First-principles data

WMoS2Se2 [Cm, No. 8], -0.8% uniaxial deformation along [010] / PBE+D3(BJ) / total energy per atom referenced to zero strain: 0.814 meV/atom / tension-positive uniaxial stress: -1.673 GPa
Hf2NbTi3C6 [C2/m, No. 12] / GGA-PBEsol (remark: doubtful: it includes the strain energy of another functional's geometry) / formation energy from the elements: -0.9 eV atom⁻¹
Na2TaNbO6 [P4/mmm, No. 123], under +2.25% shear between [001] and [100] / GGA-PBE (remark: doubtful) / effective mass of electrons: 0.40 m₀
AgPbCrF6 [P-31c, No. 163] / PBE+U / a-axis length: 5.866 Å / cell length c: 9.944 Å
β-Y2Si2O7 [C2/m, No. 12] / HSE06@PBE / calculated band gap: 6.7 eV
Sb2As2Se3Te3 [Pm, No. 6], +2.4% uniaxial deformation along [100] / PET-OMAD-S+D3(BJ) (machine-learned potential) / total energy per atom referenced to zero strain: 1.464 meV/atom / tension-positive uniaxial stress: 0.758 GPa
Al4AsSb3 [R3m, No. 160] / GGA-PBE (remark: doubtful: it includes the strain energy of another functional's geometry) / formation energy from the elements: -0.2 eV atom⁻¹
WC-type MoP, under +1.12% shear between [1-100] and [11-20] / AM05 / D(E) averaged from about 0.2 eV below to about 0.2 eV above E_F: 0.377 states/eV per atom / Fermi-surface average of v_F: 6.416 10⁵ m/s / total energy per atom referenced to zero strain: 0.649 meV/atom / shear stress σ_s: 1.317 GPa
TaVMoSi6 [P2, No. 3], at a pressure of 3 GPa / r²SCAN / calculated band gap: 0.0 eV
In8SeSTe6 [Cmm2, No. 35], -1.5% uniaxial deformation along [010] / GGA-PBE / calculated band gap: 0.0 eV
MnAlO3 [P-1], +2.4% biaxial strain in the (001) plane / GGA-PBE / a-axis length: 4.928 Å / lattice constant b: 5.065 Å / cell length c: 5.154 Å / crystal density: 4.333 g cm⁻³ / mean nearest-neighbour (NN) spacing: 1.895 Å / shortest bond length from Mn to its first coordination sphere: 1.887 Å
LuScZr2O7 [Imma, No. 74] / GGA-PBEsol / formation energy from the elements: -3.4 eV atom⁻¹
SnNb2O6 [R3, No. 146] / RPBE / calculated E_g (direct): 2.227 eV
Hg4S2SeTe [P3m1, No. 156] / HSE / calculated band gap: 0.0 eV
Nd2VCrO6 [P4/mmm, No. 123] / GGA-PBE / a-axis length: 3.871 Å / cell length c: 7.691 Å / crystal density: 7.024 g cm⁻³ / mean nearest-neighbour (NN) spacing: 2.080 Å / shortest bond length from Nd to its first coordination sphere: 2.694 Å / maximum first-shell Nd–neighbour separation r_max: 2.763 Å
WMoP2I2 [Pmc2_1, No. 26], +1% uniaxial deformation along [001] / LDA / D(E) averaged from about 0.4 eV below to about 0.4 eV above E_F: 0.594 states/eV per atom
PbO, free-standing 2D crystal / LDA (remark: doubtful) / in-plane ⟨Y_2D⟩: 80.39 N/m
ScTiO3 [R3m] / AM05 / D(E) averaged from about 0.2 eV below to about 0.2 eV above E_F: 0.466 states/eV per atom
VSn2 [Fddd, No. 70], +0.8% uniaxial deformation along [010] / PET-OMAD-S (machine-learned potential) / total energy per atom referenced to zero strain: 0.500 meV/atom / tension-positive uniaxial stress: 1.038 GPa
LaIrGe3 [I4mm], on the lattice of LaIrSi3 / LDA / D(E) averaged from about 0.2 eV below to about 0.2 eV above E_F: 0.281 states/eV per atom
YVO3 [Imma, No. 74], +2% uniaxial deformation along [010] / GGA-PBE / D(E) averaged from about 0.2 eV below to about 0.2 eV above E_F: 0.514 states/eV per atom / electron spin polarization in an energy window around E_F: 99.99 % / largest atomic spin magnetic moment: 1.776 Bohr magnetons [lab value: unstrained YVO3 (low-temperature perovskite phase (below 75 K), Pnma): ordered moment = 1.72 μB (single crystal, for V, neutron diffraction magnetic refinement)]
SnSSe [P2/m, No. 10], +2% uniaxial deformation along [001] / PBE+D3(BJ) (remark: without LO-TO splitting) / ω_max(Γ): 298 cm^-1
In7P4As2Sb [Cm, No. 8] / GGA-PBE (remark: doubtful: it includes the strain energy of another functional's geometry) / formation energy from the elements: -0.2 eV atom⁻¹
matlockite (PbFCl) [P4/nmm, No. 129], -3% (100) biaxial strain / GGA-PBEsol / total energy per atom referenced to zero strain: 9.204 meV/atom / direction-averaged in-plane stress σ_ip (positive for tension): -2.570 GPa